First-principles data

When PbSnO3 (Fd-3m) is measured, the band gap is 2.8 eV (powder, UV-vis diffuse reflectance). r2SCAN predicts that lead metastannate (R-3) has a calculated band gap of 3.58 eV.
PBEsol+D3(BJ) gives Cs$_{2}$Sr$_{2}$PAs (P4mm) ((001) plane strained biaxially by -2.25%) a calculated smallest valence-to-conduction band gap at the same k-point of 1.145 eV.